{"compound": "trigonal Fe3PdPtNi", "space_group": "P3m1", "method": "EAM (force field)", "V/N [Å³ per atom]": 12}
{"compound": "hexagonal tantalum phosphide", "space_group": "P-6m2", "method": "DFT (LDA)", "V/N [Å³ per atom]": 15}
{"compound": "trigonal Ti2VCu3", "space_group": "P3m1", "system": "at a pressure of 6 GPa", "method": "DFT-r2SCAN", "V/N [Å³ per atom]": 13}
{"compound": "KCoF3", "space_group": "P4/mmm", "method": "DFT-PBEsol", "V/N [Å³ per atom]": 13, "experiment": "KCoF3 (Pm-3m): volume = 13.49 Å³/atom (diffraction)"}
{"compound": "monoclinic GeSe2O6", "space_group": "P21/c", "method": "SevenNet-l3i5 (machine-learned potential)", "V/N [Å³ per atom]": 14}
{"compound": "Tl3AsSe3", "space_group": "R3m", "method": "DFT-PBEsol", "V/N [Å³ per atom]": 28, "experiment": "volume = 28.50 Å³/atom (diffraction)"}
{"compound": "hexagonal MoSeTe", "space_group": "P63mc", "method": "optB88-vdW", "V/N [Å³ per atom]": 24}
{"compound": "B2 PtAl", "space_group": "Pm-3m", "method": "r2SCAN+rVV10", "V/N [Å³ per atom]": 14}
{"compound": "monoclinic ordered In0.5Ga0.5P", "space_group": "Cm", "system": "at a pressure of 1 GPa", "method": "DFT-PBEsol", "V/N [Å³ per atom]": 22}
{"compound": "2H-SiC", "space_group": "P63mc", "system": "started as wurtzite", "method": "DFT (LDA)", "V/N [Å³ per atom]": 10, "experiment": "volume = 10.34 Å³/atom (diffraction)"}
{"compound": "ScTaO4", "space_group": "C2/c", "method": "DFT-PBE", "V/N [Å³ per atom]": 11}
{"compound": "GaInO3", "space_group": "R-3c", "method": "SevenNet-0 (machine-learned potential)", "V/N [Å³ per atom]": 11, "experiment": "GaInO3 (P63/mmc): volume = 11.42 Å³/atom (diffraction)"}
{"compound": "monoclinic zirconium dioxide", "space_group": "P21/c", "system": "-1.2% strain applied along the [100] axis", "method": "rigid-ion Morse (force field)", "V/N [Å³ per atom]": 12, "experiment": "unstrained ZrO2 (P21/c): volume = 11.72 Å³/atom (diffraction)"}
{"compound": "trigonal Mg4WSiO8", "space_group": "P3m1", "method": "PET-OMAD-S (machine-learned potential)", "V/N [Å³ per atom]": 11}
{"compound": "GeSi7", "space_group": "R3m", "system": "-1.5% uniaxial strain along [0001]", "method": "Tersoff (force field)", "V/N [Å³ per atom]": 20}
{"compound": "monoclinic AuAlO3", "space_group": "C2/c", "method": "SevenNet-l3i5 (machine-learned potential)", "V/N [Å³ per atom]": 12}